Computed values

1. cubic BaZrO3 (Pm-3m): B3LYP theoretical energy band gap 5.0 eV [observed: band gap = 5.0 eV (perovskite, powder, optical spectroscopy)]
2. potassium copper zirconium sulfide (KCuZrS3) (No. 63): HSE06 theoretical energy band gap 1.5 eV [observed: band gap = 1.4 eV (powder, diffuse reflectance)]
3. double perovskite Sr2ErNbO6: HSE06 (remark: 4f levels left out) theoretical energy band gap 4.9 eV
4. Sb2AsSe2 (No. 12): r2SCAN+rVV10 theoretical energy band gap 0.1 eV
5. mercury cadmium telluride (Hg2CdTe3) (No. 9): HSE06 theoretical energy band gap 0.4 eV
6. Pb(BF4)Cl (No. 31): evGW0 theoretical energy band gap 7.2 eV
7. Zn3Al2SeS5 (R3): HSE06 theoretical energy band gap 3.5 eV
8. Ti3SiC2 (No. 194): rev-vdW-DF2 theoretical energy band gap 0.0 eV [observed: band gap = 0 eV (a metal, no gap)]
9. lanthanum tin oxide (La2SnO5) (No. 62): HSE06 theoretical energy band gap 4.4 eV
10. indium telluride (In7Te10) (No. 155): HSE06 theoretical energy band gap 1.7 eV
11. beryllium cadmium tin arsenide (BeCdSn2As4) (No. 121): r2SCAN+rVV10 theoretical energy band gap 0.3 eV
12. LiFeSiO4 (No. 33): HSE06 theoretical energy band gap 4.4 eV